We ran PBEsol on monoclinic Sn₂C₃Si₃ in Cm (+0.75% [001] uniaxial strain) and found that its V/N is 15.2 Å³/atom.
We ran PET-OMat-S (machine-learned potential) on tetragonal manganese nickel nitride Mn₃NiN in P4/mmm and found that its V/N is 11.1 Å³/atom. Experimentally, Mn3NiN (Pm-3m) has a volume of 11.74 Å³/atom (diffraction).
We ran PBEsol on tetragonal V₂CN in P4/mmm (under 8 GPa pressure) and found that its V/N is 8.4 Å³/atom.
When CoAl4 in Ccce is calculated with PET-OMat-S (machine-learned potential), the V/N is 16.4 Å³/atom.
We ran PBE on orthorhombic tantalum sulfide Ta₃S₂ in Aem2 (-3% isotropic strain within the (100) plane) and found that its V/N is 17.7 Å³/atom. In experiments on unstrained Ta3S2 (Aem2), the volume is 18.05 Å³/atom (diffraction).
We ran r2SCAN on KAgBr2 in P-3m1 and found that its V/N is 29.3 Å³/atom.
We ran PET-OMat-S (machine-learned potential) on trigonal copper nickel selenide CuNiSe₂ in P3m1 (+2% isotropic strain within the (0001) plane) and found that its V/N is 19.3 Å³/atom.
When beta-Si3N4 in P63/m (-0.75% biaxial strain in the (10-10) plane) is calculated with GFN1-xTB (tight binding), the V/N is 11.2 Å³/atom. As measured, unstrained Si3N4 (P63/m) has a volume of 10.39 Å³/atom (200 K, diffraction).
When ThCu2Sn2 in P4/nmm (-2% biaxial strain in the (001) plane) is calculated with r2SCAN, the V/N is 20.4 Å³/atom.
We ran MACE-MPA-0+D3(BJ) (machine-learned potential) on orthorhombic aluminum hafnium titanium oxide Al₄HfTiO₁₀ in Amm2 and found that its V/N is 10.7 Å³/atom.
We ran PBE on tetragonal chromium molybdenum oxide CrMoO₆ in P4mm and found that its V/N is 15.1 Å³/atom.
We ran LDA on trigonal copper indium aluminum selenide Cu₂InAlSe₄ in P3̄m1 (+1.5% [112̄0] uniaxial strain) and found that its V/N is 23.4 Å³/atom.
When rhombohedral nickel aluminum boride NiAl₂B₆ in R3̄m is calculated with MACE-MPA-0 (machine-learned potential), the V/N is 8.2 Å³/atom.
When monoclinic GeSi₄C₅ in Cm (under 8 GPa pressure) is calculated with PET-OMat-S (machine-learned potential), the V/N is 10.4 Å³/atom.
We ran PBE on orthorhombic gold copper mercury iodide AuCuHgI₄ in P222 and found that its V/N is 37.5 Å³/atom.
We ran r2SCAN on hexagonal zirconium carbide ZrC in P6₃/mmc (under 10 GPa pressure) and found that its V/N is 12.5 Å³/atom. In the lab, ZrC (Fm-3m) at ambient pressure shows a volume of 12.98 Å³/atom (298 K, diffraction).